Simulation summary

At the r2SCAN meta-GGA level, ordered Ge<sub>0.75</sub>Sn<sub>0.25</sub> (space group P-4m2, no. 115) shows a unit-cell edge length a of 4.171 Å, a lattice constant c of 5.928 Å, a crystallographic density D<sub>x</sub> of 5.420 g/cc and an average nearest-neighbor distance of 2.530 Å.

At the DFT (PBE) level, Pb<sub>6</sub>OTe<sub>5</sub> (space group C2/m, no. 12) shows a unit-cell edge length a of 23.50 Å, a b-axis length of 4.555 Å, a lattice constant c of 7.825 Å, a crystallographic density D<sub>x</sub> of 7.926 g/cc, an average nearest-neighbor distance of 2.937 Å and a β (conventional cell) of 108.4 °.

Experiment gives unstrained HfO2 (phase not stated) a density of 10.2 g/cm³. At the DFT (PBEsol) level, HfO<sub>2</sub> (space group Pca2<sub>1</sub>, no. 29) (+1% (001) biaxial strain) shows a unit-cell edge length a of 5.257 Å, a b-axis length of 5.048 Å, a lattice constant c of 4.990 Å, a crystallographic density D<sub>x</sub> of 10.56 g/cc, an average nearest-neighbor distance of 2.061 Å and a minimum first-shell distance around O of 2.035 Å.

At the DFT (PBE) level, ordered PbGe<sub>0.5</sub>Si<sub>2.5</sub> (space group Cmm2, no. 35) (-0.8% strain applied along the [001] axis) shows a unit-cell edge length a of 8.243 Å, a b-axis length of 8.288 Å, a lattice constant c of 5.929 Å, a crystallographic density D<sub>x</sub> of 5.144 g/cc, an average nearest-neighbor distance of 2.485 Å and a minimum first-shell distance around Ge of 2.468 Å.

According to DFT (PBE), ordered Cd<sub>0.5</sub>Mg<sub>0.5</sub>S<sub>0.5</sub>Se<sub>0.5</sub> (space group P3m1, no. 156) (+1% (11-20) biaxial strain) has a unit-cell edge length a of 4.236 Å, a lattice constant c of 13.83 Å, a crystallographic density D<sub>x</sub> of 3.869 g/cc, an average nearest-neighbor distance of 2.570 Å, a minimum first-shell distance around Cd of 2.574 Å and a maximum distance from Cd to its first-shell neighbors of 2.643 Å.

According to DFT (PBE), SnSi7 (space group Pm) (-0.75% biaxial strain in the (100) plane) has a unit-cell edge length a of 6.547 Å, a b-axis length of 3.918 Å, a lattice constant c of 6.802 Å, a crystallographic density D<sub>x</sub> of 3.001 g/cc, an average nearest-neighbor distance of 2.381 Å and a minimum first-shell distance around Si of 2.315 Å.

Experimentally, unstrained SiO2 (hexagonal quartz-like) has a density of 2.65 g/cm³. At the DFT (PBE) level, SiO<sub>2</sub> (space group Pna2<sub>1</sub>, no. 33) (-2.25% strain applied along the [001] axis) shows a unit-cell edge length a of 5.146 Å, a b-axis length of 7.101 Å, a lattice constant c of 4.969 Å, a crystallographic density D<sub>x</sub> of 2.198 g/cc, an average nearest-neighbor distance of 1.626 Å and a minimum first-shell distance around Si of 1.626 Å.

Experiment gives CoFe (Pm-3m) a = 2.86 Å (wairauite) and a density of 8.2 g/cm³ (wairauite). At the DFT (PBEsol) level, B2 CoFe (space group Pm-3m) shows a unit-cell edge length a of 2.798 Å, a crystallographic density D<sub>x</sub> of 8.701 g/cc and an average nearest-neighbor distance of 2.423 Å.

In the lab, unstrained ZnS (15R, R3m) shows a = 3.82, c = 46.8 Å (hexagonal axes). In the lab, unstrained ZnS (wurtzite, P63mc) shows a density of 4.1 g/cm³ (300 K). At the DFT (PBE) level, 15R-ZnS (space group R3m, no. 160) (-2% (0001) biaxial strain) shows a unit-cell edge length a of 3.772 Å, a lattice constant c of 47.78 Å, a crystallographic density D<sub>x</sub> of 4.123 g/cc, an average nearest-neighbor distance of 2.332 Å, a minimum first-shell distance around Zn of 2.331 Å and a maximum distance from Zn to its first-shell neighbors of 2.354 Å.

As measured, TiCo2Sn (AlCu2Mn type, Fm-3m) at ambient pressure has a density of 8.49 g/cm³ (X-ray density). As measured, TiCo2Sn (Fm-3m) at ambient pressure has a = 6.077 Å. At the DFT (PBE) level, full-Heusler TiCo<sub>2</sub>Sn (at 3 gigapascals) shows a unit-cell edge length a of 6.052 Å, a crystallographic density D<sub>x</sub> of 8.523 g/cc, an average nearest-neighbor distance of 2.621 Å, a minimum first-shell distance around Ti of 2.621 Å, a maximum distance from Ti to its first-shell neighbors of 2.621 Å and a volumetric change of -1.730 %.

According to DFT (PBEsol), ordered Ta<sub>1.5</sub>Nb<sub>0.5</sub>VN<sub>3</sub> (space group P321, no. 150) (-0.8% (0001) biaxial strain) has a unit-cell edge length a of 5.061 Å, a lattice constant c of 5.636 Å, a crystallographic density D<sub>x</sub> of 10.91 g/cc, an average nearest-neighbor distance of 2.038 Å, a minimum first-shell distance around V of 2.089 Å and a maximum distance from V to its first-shell neighbors of 2.100 Å.

According to DFT (PBE), Ba<sub>2</sub>PbSnO<sub>6</sub> (space group P4/mmm, no. 123) (-1.5% (001) biaxial strain) has a unit-cell edge length a of 4.210 Å, a lattice constant c of 8.632 Å, a crystallographic density D<sub>x</sub> of 7.562 g/cc, an average nearest-neighbor distance of 2.271 Å, a minimum first-shell distance around Sn of 2.078 Å and a maximum distance from Sn to its first-shell neighbors of 2.105 Å.

At the DFT (PBE) level, In3P2As (space group C222) shows a unit-cell edge length a of 6.021 Å, a b-axis length of 18.05 Å, a lattice constant c of 6.023 Å, a crystallographic density D<sub>x</sub> of 4.885 g/cc and an average nearest-neighbor distance of 2.594 Å.

Measurements on BiNiO3 (P-1) find a = 5.385, b = 5.65, c = 7.708 Å (300 K, synchrotron X-ray powder diffraction, on the paper's own axes). At the PBE+U level, triclinic perovskite BiNiO<sub>3</sub> shows a unit-cell edge length a of 5.457 Å, a b-axis length of 5.726 Å and a lattice constant c of 7.855 Å.

According to DFT (PBEsol), GeSi<sub>2</sub>O<sub>6</sub> (space group C222, no. 21) (+3% strain applied along the [001] axis) has a unit-cell edge length a of 5.087 Å, a b-axis length of 8.909 Å, a lattice constant c of 5.837 Å, a crystallographic density D<sub>x</sub> of 2.822 g/cc, an average nearest-neighbor distance of 1.633 Å and a minimum first-shell distance around O of 1.617 Å.

When La2In (P63/mmc) is measured, a = 5.636, c = 7.065 Å (powder). At the r2SCAN meta-GGA level, La<sub>2</sub>In (space group P6<sub>3</sub>/mmc, no. 194) shows a unit-cell edge length a of 5.638 Å, a lattice constant c of 7.163 Å, a crystallographic density D<sub>x</sub> of 6.614 g/cc, an average nearest-neighbor distance of 3.364 Å, a minimum first-shell distance around In of 3.255 Å and a maximum distance from In to its first-shell neighbors of 3.715 Å.

According to PBE+U, Rb2Cr4O7 (space group Cm) has a unit-cell edge length a of 5.225 Å, a b-axis length of 9.441 Å, a lattice constant c of 6.995 Å and a β (conventional cell) of 91.80 °.

According to DFT (PBE), Ni<sub>3</sub>Pd (space group Fm-3m, no. 225) has a unit-cell edge length a of 5.806 Å, a crystallographic density D<sub>x</sub> of 9.589 g/cc, an average nearest-neighbor distance of 2.514 Å and a min. NN distance for Pd of 2.514 Å.

In the lab, unstrained Pt2Si (β, Fe2P type, P-62m) shows a = 6.436, c = 3.569 Å and a density of 16.271 g/cm³ (X-ray density). At the DFT (PBEsol) level, hexagonal Pt<sub>2</sub>Si (-1.5% (0001) biaxial strain) shows a unit-cell edge length a of 6.390 Å, a lattice constant c of 3.634 Å, a crystallographic density D<sub>x</sub> of 16.22 g/cc, an average nearest-neighbor distance of 2.401 Å, a minimum first-shell distance around Pt of 2.350 Å and a maximum distance from Pt to its first-shell neighbors of 2.848 Å.

According to DFT (PBE), a sheet of WTe2 (+4% uniaxial strain in its plane, at right angles to a shortest lattice vector) has a unit-cell edge length a of 3.431 Å, a b-axis length of 6.564 Å, an average nearest-neighbor distance of 2.754 Å, a thickness d from the bottommost to the topmost atom of 4.142 Å, a minimum first-shell distance around Te of 2.707 Å and a maximum distance from Te to its first-shell neighbors of 2.901 Å.

According to DFT (PBE), Sr<sub>3</sub>ZrTi<sub>2</sub>O<sub>9</sub> (space group P4/mmm, no. 123) (-1.5% (001) biaxial strain) has a unit-cell edge length a of 3.978 Å, a lattice constant c of 12.12 Å, a crystallographic density D<sub>x</sub> of 5.140 g/cc, an average nearest-neighbor distance of 2.134 Å, a minimum first-shell distance around O of 1.947 Å and a maximum distance from O to its first-shell neighbors of 2.145 Å.

In the lab, unstrained CuGaTe2 (I-42d) shows a = 5.99, c = 11.9 Å. In the lab, unstrained CuGaTe2 (chalcopyrite, I-42d) shows a density of 5.99 g/cm³. At the DFT (PBE) level, chalcopyrite CuGaTe2 (space group I-42d) (-1.5% uniaxial strain along [001]) shows a unit-cell edge length a of 6.125 Å, a lattice constant c of 11.98 Å, a crystallographic density D<sub>x</sub> of 5.740 g/cc, an average nearest-neighbor distance of 2.611 Å, a minimum first-shell distance around Cu of 2.589 Å and a maximum distance from Cu to its first-shell neighbors of 2.589 Å.

At the DFT (PBE) level, MgDy4Mn (space group F-43m) shows a unit-cell edge length a of 13.72 Å.

According to PBE+D3(BJ), AlPS<sub>4</sub> (space group P-42c, no. 112) has a unit-cell edge length a of 5.690 Å, a lattice constant c of 8.672 Å, a crystallographic density D<sub>x</sub> of 2.203 g/cc, an average nearest-neighbor distance of 2.104 Å, a minimum first-shell distance around P of 2.072 Å and a maximum distance from P to its first-shell neighbors of 2.072 Å.

At the r2SCAN meta-GGA level, La<sub>2</sub>FeAlO<sub>6</sub> (space group Fm-3m, no. 225) shows a unit-cell edge length a of 7.706 Å, a crystallographic density D<sub>x</sub> of 6.627 g/cc, an average nearest-neighbor distance of 2.056 Å, a minimum first-shell distance around O of 1.876 Å and a maximum distance from O to its first-shell neighbors of 1.977 Å.

At the r2SCAN meta-GGA level, TiMo<sub>3</sub>CN<sub>3</sub> (space group P3m1, no. 156) shows a unit-cell edge length a of 2.876 Å, a lattice constant c of 11.21 Å, a crystallographic density D<sub>x</sub> of 8.059 g/cc, an average nearest-neighbor distance of 2.155 Å, a minimum first-shell distance around Mo of 2.138 Å and a maximum distance from Mo to its first-shell neighbors of 2.248 Å.

Experiment gives ZrSiS (P4/nmm) a = 3.546, c = 8.055 Å (tetragonal layered) and a density of 4.91 g/cm³ (tetragonal, directly measured density). At the DFT (PBE) level, ZrSiS (space group P4/nmm) shows a unit-cell edge length a of 3.551 Å, a lattice constant c of 8.149 Å, a crystallographic density D<sub>x</sub> of 4.891 g/cc and an average nearest-neighbor distance of 2.613 Å.

At the DFT (PBE) level, V6Co8Ni8Ge7 (space group Fm-3m) shows a unit-cell edge length a of 11.24 Å.

According to DFT (PBEsol), Pb<sub>3</sub>Si<sub>5</sub> (space group Amm2, no. 38) has a unit-cell edge length a of 3.948 Å, a b-axis length of 8.607 Å, a lattice constant c of 12.46 Å, a crystallographic density D<sub>x</sub> of 5.979 g/cc, an average nearest-neighbor distance of 2.481 Å and a minimum first-shell distance around Si of 2.368 Å.

According to DFT (PBEsol), Sr<sub>2</sub>BiTaO<sub>6</sub> (space group R-3, no. 148) has a unit-cell edge length a of 5.994 Å, a lattice constant c of 14.19 Å, a crystallographic density D<sub>x</sub> of 7.463 g/cc, an average nearest-neighbor distance of 2.125 Å, a minimum first-shell distance around Ta of 1.995 Å and a maximum distance from Ta to its first-shell neighbors of 1.995 Å.

Experimentally, unstrained FeSb3 (skutterudite, Im-3) has a = 9.212 Å. At the DFT (PBE) level, FeSb3 (space group Im-3) (-1.6% uniaxial strain along [111]) shows a unit-cell edge length a of 9.165 Å, a crystallographic density D<sub>x</sub> of 7.268 g/cc, an average nearest-neighbor distance of 2.544 Å, a minimum first-shell distance around Sb of 2.541 Å, a maximum distance from Sb to its first-shell neighbors of 2.556 Å and a mean ε<sub>trans</sub> of 0.507 %.

At the rev-vdW-DF2 level, ordered PbS<sub>0.25</sub>Se<sub>0.5</sub>Te<sub>0.25</sub> (space group Pmm2, no. 25) (-3% (001) biaxial strain) shows a unit-cell edge length a of 4.264 Å, a b-axis length of 12.72 Å, a lattice constant c of 4.294 Å, a crystallographic density D<sub>x</sub> of 8.177 g/cc, an average nearest-neighbor distance of 2.938 Å and a minimum first-shell distance around Pb of 2.837 Å.